Compound	Space group	Functional	Bulk modulus K [GPa]	observed
Sc3ZrN	P63/mmc	r2SCAN	89	-
La13 Nd6 O28	P-3m1	r2SCAN	123	-
Co2 Mn1 N3	R3m	r2SCAN	237	-
Sb1 Ta3	P4/nmm	r2SCAN	66	-
Mg2 Pt2 Rh1	I4/mmm	PBEsol	156	-
Ge1 S2	P42/nmc	r²SCAN+D4	33	Ge1 S2 (amorphous): bulk modulus 13.5 GPa
Al32 Co15 Zr12	R-3m	r2SCAN	138	-
Ba1 Co2 P2	I4/mmm	r2SCAN	89	-
S13 V7	P1	r2SCAN	47	-
Na11 O16 V4	Pm	r²SCAN+U	40	-
O8 Sn1 Ti3	Pmma	r²SCAN+U	189	-
ZnSc2Se4	P63mc	r²SCAN+rVV10	69	-
K3 S3 Sb1	P213	r²SCAN+rVV10	20	-
Al39 Ti19 Zr2	Pmmm	r2SCAN	115	-
I12 Li1 Na1 Rb2 Sr4	C2/m	r²SCAN+rVV10	12	-
α-ScO(OH)	-	r²SCAN+rVV10	113	bulk modulus 101 GPa (powder, in situ X-ray diffraction to 4.12 GPa)